Neutral antisite As on the P sublattice (As(P)) (site 2 of 2) in Ga3P2As (space group P3m1, No. 156) (24-atom cell, from the pure elements) was studied in PET-OMat-S (machine-learned potential), where its formation energy E_f equals 0.2 eV.
ordered GeAs0.5P0.5 (space group Cm, No. 8) was studied in MACE-MPA-0+D3(BJ) (machine-learned potential), where its min. optical phonon freq. at Γ (imag. as negative) equals 57.62 cm-1.
ordered Rb0.5Na0.5Cl0.5I0.5 (110) (space group P4mm, No. 99) (9.7 Å film) was studied in HSE06@PBE, where its calculated energy band gap equals 4.7 eV.
A sheet of ordered SnS0.5Se1.5 (space group Pm, No. 6) (2 layers) was studied in PBE+D3(BJ) (remark: doubtful), where its electron affinity χ equals 5.4 eV.
Within r2SCAN, the (11-20) surface of Pb2SSe (space group R-3m) (8.5 Å film) (remark: doubtful: it includes the strain energy of another functional's geometry) is found to have a surface energy of 0.3 J/m^2.
Within rVV10, PbSb4Te7 (space group P-3m1, No. 164) is found to have an a-axis lattice constant of 4.436 angstrom and a c-axis lattice parameter of 24.19 angstrom. Experiment gives it a = 4.306, c = 24.017 Å (trigonal).
Within LDA, the (111) facet of awaruite (Ni3Fe) (4.0 Å film) (remark: doubtful) is found to have a Fermi-level density of states of 1.337 states/eV per atom.
Within r2SCAN, Sc3In4GaBAl3N12 (space group P3, No. 143) is found to have a formation energy of -0.9 eV/atom.
Within PET-OMat-S (machine-learned potential), V2CaAs2 (space group P-3m1, No. 164) is found to have a Voigt–Reuss–Hill shear modulus of 30.55 GPa, a Hill-averaged Young's modulus of 80.98 GPa, a second-order elastic constant C11 of 115.6 GPa, a second-order elastic constant C12 of 65.39 GPa, a second-order elastic constant C13 of 50.96 GPa and a second-order elastic constant C33 of 129.5 GPa.
Within PET-MAD-S 1.6 (machine-learned potential), neutral antisite Al on the Ga sublattice (Al(Ga)) in ordered Ga0.25Al0.75As (space group P2/m, No. 10) (32-atom cell, from the pure elements) is found to have a formation energy E_f of -0.7 eV.
Within PBE, BiCuCe (110) (space group F-43m, No. 216) (4.8 Å film) is found to have a maximum spin magnetic moment on a single atom of 0.792 Bohr magnetons, a N(E) within ~0.2 eV of EF of 2.538 states/eV per atom and a spin polarisation in the vicinity of the Fermi level of 55.28 %.
Within PBEsol, ferroelectric lithium tantalate (11-20) (space group R3c, No. 161) (7.7 Å film) is found to have an electron affinity χ of 3.9 eV.
P substituting for Si (site 4 of 9) in Ge7Si9 (space group P3m1) (1 in 27) was studied in PBEsol (remark: doubtful), where its total spin magnetic moment of the cell equals 0.496 Bohr magnetons and its maximum spin magnetic moment on a single atom equals 0.023 Bohr magnetons.
Within PET-MAD-S 1.6+D3(BJ) (machine-learned potential), Ca2SrF6 (space group C2/m, No. 12) is found to have a volume of 14 Å3/atom.
Within PBE, ordered LuAl0.5Ga0.5O3 (space group Cm, No. 8) is found to have a volume of 12 Å3/atom.
Within PBEsol, ordered Mg0.25Cd0.25Zn0.5O (space group Pm, No. 6) is found to have an a-axis lattice constant of 5.356 angstrom, a b-axis length of 3.315 angstrom, a c-axis lattice parameter of 5.798 angstrom and a β (conventional cell) of 90.64 degrees.
Fe (iron) (space group Fm-3m, No. 225) was studied in rSCAN (remark: doubtful), where its N(E) within ~0.4 eV of EF equals 1.597 states/eV per atom.
Within HSEsol, a Ce substitutional on Si (Ce(Si)) (site 2 of 2) in GeSi2N4 (space group Cc, No. 9) (1 in 8) is found to have a calculated largest gap near EF of 2.637 eV and a calculated gap between the highest occupied and lowest unoccupied levels of 2.637 eV.
The (110) surface of Li4BaN2 (space group I41/amd) (6.8 Å film) was studied in PBE+D4 (remark: doubtful: it includes the strain energy of another functional's geometry), where its surface energy equals 1.3 J/m^2.
Within PET-OMAD-S+D3(BJ) (machine-learned potential), Mg4CdS5 (space group I-4m2) is found to have a volume of 22 Å3/atom.
Within PBEsol, Ru3Sb (111) (space group Pm-3m, No. 221) (4.5 Å film) is found to have a calculated energy band gap of 0.0 eV.
Within WC, WMoTe4 (space group Pmma) (remark: doubtful) is found to have an orientationally averaged effective hole mass (harmonic average) of 1.389 m0.
Within r2SCAN+D3(BJ), a sheet of WSTe (remark: doubtful) is found to have an E_vac − E_VBM of 5.9 eV.
The neutral S vacancy (V(S)) (next to 3 W) in a sheet of MoW2S6 (27-atom cell) was studied in PBEsol, where its electron affinity χ equals 4.5 eV.
Within PBEsol, As substituting for N in Cu3N (space group Pm-3m) (1 in 8) (remark: doubtful) is found to have a ΔE_sub of 1.1 eV.
Within AM05, the (110) facet of CoGe (cobalt monogermanide) (space group Pm-3m, No. 221) (10.2 Å film) is found to have a work function Φ of 4.5 eV.
Within PET-OMAD-S (machine-learned potential), AgMg (space group R-3m, No. 166) is found to have a min. optical phonon freq. at Γ (imag. as negative) of 116.4 cm-1.
Within WC, the (110) surface of AgCuAl2 (space group P4mm) (9.9 Å film) (remark: doubtful: it includes the strain energy of another functional's geometry) is found to have a surface energy of 1.2 J/m^2.
Neutral antisite Cr on the Mo sublattice (Cr(Mo)) (site 1 of 2) in CrMo3N4 (space group P-6m2, No. 187) (32-atom cell) was studied in PBE (remark: doubtful), where its N(E) within ~0.4 eV of EF equals 0.585 states/eV per atom.
Within PET-MAD-S 1.6 (machine-learned potential), body-centered tetragonal indium is found to have a second-order elastic constant C11 of 41.09 GPa, a second-order elastic constant C12 of 35.39 GPa, a second-order elastic constant C13 of 35.50 GPa, a second-order elastic constant C33 of 48.49 GPa and a second-order elastic constant C44 of 3.69 GPa. When it is measured, the C11 is 44.5 GPa (single crystal, 293 K), the C12 is 40.06 GPa (bct, single crystal, 300 K), the C13 is 41 GPa (tetragonal, In type), the C33 is 44.4 GPa (single crystal, 293 K) and the C44 is 6.51 GPa (tetragonal, single crystal, 300 K, adiabatic).
ordered In0.75Al0.25P (space group Cm, No. 8) was studied in HSE06@PBE, where its calculated energy band gap equals 1.8 eV. In experiments on In0.75Al0.25P (alloy, P63mc), the band gap is 2.05 eV (nanostructure, 300 K, cathodoluminescence).
Within PBE, the neutral Si vacancy (V(Si)) in CaSi2 (calcium disilicide) (space group P4332, No. 212) (24-atom cell, Si-rich) (remark: doubtful) is found to have a formation energy E_f of 0.8 eV.